Benchmark for Ti3O5 (P2/c)

### Volume
| source | value | notes |
|---|---|---|
| r2SCAN+U | 10.92 Å³/atom | calculated |
| experiment | 10.72 Å³/atom | 150 K, diffraction |